{"formula": "cubic Sc-Al-Pb compound Sc3AlPb", "sg": "Pm-3m", "xc": "PET-OMAD-S (machine-learned potential)", "volume per atom [Å³ per atom]": 26}
{"formula": "orthorhombic potassium palladium sulfide K2PdS2", "sg": "Cmc21", "xc": "PET-OMat-S (machine-learned potential)", "volume per atom [Å³ per atom]": 26}
{"formula": "cubic Rh-Pt compound RhPt", "sg": "Pm-3m", "xc": "LDA+SOC", "DOS near EF (about ±0.2 eV) [states/eV per atom]": 1.775, "average Fermi velocity [10⁵ m/s]": 2.832}
{"formula": "KInS2", "sg": "I-4m2", "xc": "mBJ", "directionally averaged hole effective mass (harmonic mean) [m0]": 1.520}
{"formula": "monoclinic aluminum niobium oxide AlNbO4", "sg": "P2/c", "case": "(100) in-plane biaxial strain of +2%, no out-of-plane cell relaxation", "xc": "r²SCAN", "remark": "without LO-TO splitting", "ω_max(Γ) [cm-1]": 811}
{"formula": "tetragonal Y-Ru-Zn compound Y2RuZn2", "sg": "I4/mmm", "case": "at the lattice parameters of Sc2RuZn2", "xc": "optB88-vdW", "calculated bandgap energy [eV]": 0.0}
{"formula": "kyawthuite (SbBiO4)", "sg": "C2/c", "xc": "PBEsol", "lowest optical-branch frequency at the BZ center (negative for an imaginary mode) [cm-1]": 76.52}
{"formula": "hexagonal Zr5MoC2N4", "sg": "P-6m2", "xc": "PBEsol", "volume per atom [Å³ per atom]": 12}
{"formula": "hexagonal hafnium tungsten ruthenium carbide HfWRuC", "sg": "P-6m2", "xc": "PBEsol", "lowest optical-branch frequency at the BZ center (negative for an imaginary mode) [cm-1]": 47.52, "phonon-limited basal-plane resistivity at 300 K [μΩ·cm]": 23.34, "phonon contribution to the c-axis resistivity at 300 K [μΩ·cm]": 89.33, "λ": 0.490, "average distance an electron travels between collisions at 300 K [nm]": 4.495}
{"formula": "rhombohedral ordered Si0.125Ge0.875", "sg": "R3", "xc": "r²SCAN", "DOS near EF (about ±0.2 eV) [states/eV per atom]": 0.153}
{"formula": "tetragonal Pd-Pt-Sn compound Pd2PtSn", "sg": "P4/mmm", "case": "-1.5% equibiaxial strain in (001)", "xc": "HSE06", "volume per atom [Å³ per atom]": 16}
{"formula": "LiCa2AgI6", "sg": "R3", "xc": "PET-MAD-S 1.6 (machine-learned potential)", "volume per atom [Å³ per atom]": 36}
{"formula": "orthorhombic Hf-Nb-Cr-In compound Hf6Nb2CrIn3", "sg": "Cmmm", "xc": "r²SCAN", "volume per atom [Å³ per atom]": 20}
{"formula": "tetragonal ordered Ti0.5Zr0.5GeAs", "sg": "P4mm", "xc": "MACE-MPA-0 (machine-learned potential)", "Voigt–Reuss–Hill shear modulus [GPa]": 61.97, "VRH Young's modulus [GPa]": 158.6, "single-crystal elastic constant C11 [GPa]": 223.6, "single-crystal elastic constant C12 [GPa]": 73.64, "single-crystal elastic constant C13 [GPa]": 68.78, "single-crystal elastic constant C33 [GPa]": 210.8}
{"formula": "monoclinic Sr2CAs2ClBr", "sg": "Cm", "case": "uniaxial [010] strain of -0.5%", "xc": "HSE06", "unit-cell parameter a [Å]": 8.956, "b [Å]": 5.427, "c-axis lattice parameter [Å]": 8.965, "theoretical density [g/cm3]": 3.596, "nearest-neighbor distance averaged over all atoms [Å]": 2.442, "shortest C–neighbor distance in the first coordination shell [Å]": 1.748}
{"formula": "tetragonal Lu-Pd-Ag compound Lu2PdAg", "sg": "P4/mmm", "xc": "r²SCAN", "E_f [eV/atom]": -0.6}
{"formula": "trigonal W-Nb-Al compound WNbAl10", "sg": "P312", "xc": "HISS", "DOS near EF (about ±0.4 eV) [states/eV per atom]": 0.220}
{"formula": "β-cristobalite SiO2", "sg": "I-42d", "xc": "MACE-MPA-0 (machine-learned potential)", "volume per atom [Å³ per atom]": 16, "experiment": "SiO2 (P3221): volume = 12.55 Å³/atom (diffraction)"}
{"formula": "Sc4Bi2AsTe", "sg": "Cmmm", "xc": "optB88-vdW", "remark": "doubtful: it includes the strain energy of another functional's geometry", "E_f [eV/atom]": -1.0}
{"formula": "WC-type NbN", "xc": "vdW-DF-cx", "DOS near EF (about ±0.2 eV) [states/eV per atom]": 0.122}
{"formula": "Ru2InSn", "sg": "P4/mmm", "xc": "r²SCAN", "DOS near EF (about ±0.2 eV) [states/eV per atom]": 0.369, "intraband plasma frequency ωp (isotropic average) [eV]": 5.600, "Drude ħω_p (ab-plane component) [eV]": 5.558, "Drude plasma frequency for light polarized along c [eV]": 5.683, "orientationally averaged ρλ figure of merit [10⁻¹⁶ Ω m²]": 12.60, "in-plane ρλ product [10⁻¹⁶ Ω m²]": 12.76}
{"formula": "MgHg2BeZn2S6", "sg": "Cm", "xc": "r²SCAN", "theoretical density [g/cm3]": 4.990, "nearest-neighbor distance averaged over all atoms [Å]": 2.306, "unit-cell parameter a [Å]": 20.36, "b [Å]": 3.855, "c-axis lattice parameter [Å]": 6.424, "lattice parameter β (conventional cell) [°]": 90.05}
{"formula": "trigonal TiAs2O6H2", "sg": "P-3", "xc": "SevenNet-0+D3(BJ) (machine-learned potential)", "remark": "without LO-TO splitting", "ω_max(Γ) [cm-1]": 2113}
{"formula": "tetragonal CsNa2BN2", "sg": "I4/mmm", "xc": "rSCAN", "calculated smallest valence-to-conduction band gap at the same k-point [eV]": 3.031}
{"formula": "trigonal CaMg2N2O8", "sg": "P-3", "xc": "DD-RSH-CAM", "calculated bandgap energy [eV]": 9.7}
{"formula": "orthorhombic Zn-In compound ZnIn2", "sg": "Cmmm", "xc": "r²SCAN", "calculated bandgap energy [eV]": 0.0}
{"formula": "hexagonal hafnium palladium silicide HfPd2Si", "sg": "P63/mmc", "xc": "HSE06", "DOS near EF (about ±0.2 eV) [states/eV per atom]": 0.492}
{"formula": "trigonal Li-Sc-Bi compound Li3ScBi2", "sg": "P-3m1", "xc": "r²SCAN", "DOS near EF (about ±0.2 eV) [states/eV per atom]": 0.128, "Voigt–Reuss–Hill shear modulus [GPa]": 30.97, "VRH Young's modulus [GPa]": 74.86, "single-crystal elastic constant C11 [GPa]": 90.66, "single-crystal elastic constant C12 [GPa]": 21.27, "single-crystal elastic constant C13 [GPa]": 21.33}
{"formula": "orthorhombic Sc-Pd-Hg-Au compound Sc2Pd2HgAu", "sg": "Amm2", "xc": "r²SCAN+SOC", "DOS near EF (about ±0.2 eV) [states/eV per atom]": 0.433}
{"formula": "cubic Sr-Y-Ir compound SrYIr4", "sg": "F-43m", "xc": "HSE06", "bulk modulus K [GPa]": 190}
{"formula": "orthorhombic tin oxide SnO2", "sg": "Pbca", "case": "(001) in-plane biaxial strain of +1.5%, no out-of-plane cell relaxation", "xc": "r²SCAN", "lowest optical-branch frequency at the BZ center (negative for an imaginary mode) [cm-1]": 54.51}
{"formula": "TiZrSe4", "sg": "P-3m1", "xc": "rev-vdW-DF2", "E_f [eV/atom]": -1.3}